Calculated properties

| compound | space group | system | method | volume [Å³/atom] | observed |
|---|---|---|---|---|---|
| diniobium nitride | R-3m | under an applied pressure of 8 GPa | DFT-LDA | 13.0 | - |
| AuNiSb | F-43m | - | r2SCAN meta-GGA | 18.3 | - |
| nickel diphosphide | Pnnm | - | GGA-PBEsol | 13.4 | NiP2 (C2/c): volume = 14.59 Å³/atom (diffraction) |
| Ag3AsSe4 | P-43m | - | SevenNet-0 (machine-learned potential) | 27.1 | - |
| Ga3PSb2 | I-4m2 | - | r2SCAN meta-GGA | 25.8 | - |
| TaNbMo4 | P-3m1 | - | GGA-PBEsol | 16.0 | - |
| lithium zinc bromide | P-42m | - | PET-OMAD-S+D3(BJ) (machine-learned potential) | 24.7 | Li2ZnBr4 (Pnma): volume = 24.79 Å³/atom (diffraction) |
| Au5Pd | R32 | - | SevenNet-l3i5 (machine-learned potential) | 17.7 | - |
| IrPb | P63/mmc | - | SCAN+rVV10 | 20.4 | volume = 19.21 Å³/atom (diffraction) |
| alpha-germanium telluride | - | - | mBEEF | 26.3 | GeTe (Fm-3m): volume = 27.16 Å³/atom (diffraction) |
| ordered In0.25Ga0.75As0.5Sb0.5 | Pm | - | GGA-PBEsol | 26.9 | - |
| MgCuPdZn | F-43m | - | rSCAN | 14.3 | - |
| Li2SiS3 | Imm2 | - | r2SCAN meta-GGA | 19.2 | - |
| ordered Mg0.5Zn0.5O | P-6m2 | under an applied pressure of 4 GPa | rigid-ion Morse (force field) | 10.7 | - |
| Cu2CdSnSeTe3 | Cm | -1.5% axial strain in the [010] direction | HSE06 hybrid DFT | 28.8 | - |
| H2InIBr4 | P1 | - | rVV10 | 29.3 | - |
| Nb3Au2 | I4/mmm | biaxially strained by +2.4% in the (001) plane | mBEEF | 17.7 | unstrained Nb3Au2 (I4/mmm): volume = 17.34 Å³/atom (diffraction) |
| ordered LiCd0.5Zn0.5As | R3m | - | r2SCAN meta-GGA | 18.9 | - |
| BeZn3S4 | R3m | +2.4% axial strain in the [1-100] direction | GGA-PBEsol | 18.1 | - |
| BiSb3Se4Te2 | R3m | - | r²SCAN+rVV10 | 29.4 | - |
| NiCuTe | P4/nmm | - | HSE06 hybrid DFT | 16.0 | - |
| Pb3Si | Pmma | - | BLYP | 40.6 | - |
| SrMgZnN2 | I4mm | - | r2SCAN meta-GGA | 16.2 | - |
| LiRhF6 | R-3 | - | SevenNet-l3i5 (machine-learned potential) | 13.7 | volume = 12.33 Å³/atom (diffraction) |
| Ni7PdSi4 | I-42m | - | mBEEF | 12.4 | - |
| MoGeO2 | R-3m | -1% axial strain in the [11-20] direction | SevenNet-0 (machine-learned potential) | 13.7 | - |
| VRuRhZn | F-43m | - | HSE06 hybrid DFT | 13.1 | - |
| YScZr | P3m1 | - | BEEF-vdW | 26.3 | - |
| ordered BeGeP0.5As0.5Bi | P1 | - | HSE06 hybrid DFT | 22.7 | - |
| NaAgAl2S4 | I-4 | biaxially strained by -1% in the (001) plane | r2SCAN meta-GGA | 21.9 | - |
| strontium disilicide | P63/mmc | - | DFT-LDA | 21.8 | SrSi2 (P4332): volume = 23.04 Å³/atom (diffraction) |
| Rb2VI3F | Immm | - | PET-OMat-S (machine-learned potential) | 35.7 | - |